First-principles data

Compound & Space group & Case & Method & Remark & Result & measured \\
\hline
MoTaW & Fmm2, #42 & (010) slab, 11.5 Å film & PBE & - & electronic density of states near the Fermi level (within about 0.2 eV) 0.721 states/eV per atom & - \\
zinc-blende indium(III) phosphide & F$\bar{4}$3m, #216 & (110) slab, 8.4 Å film & SevenNet-l3i5 (machine-learned potential) & - & surface energy σ 0.57 J/m² & surface energy = 0.86 J/m² ((110) face, fracture surface energy) \\
AlHfNbO$_{8}$Zr & I$\bar{4}$, #82 & - & r2SCAN & doubtful: the cell and its end members may not have kept one structure & ΔH$_{mix}$ relative to AlZr$_{2}$NbO$_{8}$ (I$\bar{4}$) and AlHf$_{2}$NbO$_{8}$ (I$\bar{4}$) 0.888 meV/atom & - \\
CdO$_{6}$Sn$_{5}$ & Pm, #6 & isolated sheet, 2 layers & PBE+D3(BJ) & doubtful & valence band maximum below the vacuum level 3.95 eV & - \\
WHf2MoSe8 & Pmm2 & - & PBE+D3(BJ) & - & formation energy -0.79 eV/atom & - \\
CoGeNiSi & P2$_{1}$, #4 & - & PBE & - & shortest interatomic distance 2.312 Å & - \\
elemental silver & Fm$\bar{3}$m, #225 & - & WC & - & V/N 16.7 Å^3/atom & volume = 17.06 Å³/atom (diffraction) \\
alpha-cristobalite silicon dioxide & - & neutral Si vacancy, 24-atom cell & WC & - & computed widest band gap in the vicinity of the Fermi level 4.218 eV; computed energy gap between occupied and unoccupied states 0.692 eV & undoped SiO2 (hexagonal, P3121): band gap = 8.9 eV (direct) \\
titanium orthosilicate & Cmmm, #65 & (100) slab, 9.4 Å film & PBEsol & - & electron affinity 6.85 eV & - \\
Cd$_{4}$Li$_{8}$PdSn$_{3}$ & Pm$\bar{3}$m, #221 & - & LAK & - & electronic density of states near the Fermi level (within about 0.4 eV) 0.254 states/eV per atom & - \\
SSe$_{7}$W$_{4}$ & P3m1, #156 & neutral S-on-W antisite (site 1 of 4), 36-atom cell, from the pure elements & optB88-vdW & doubtful: it includes the strain energy of another functional's geometry & formation energy E$_{f}$ 4.74 eV & - \\
IrO$_{4}$Ti & Cmmm, #65 & (100) slab, 6.4 Å film & PBE & - & workfunction 5.60 eV & - \\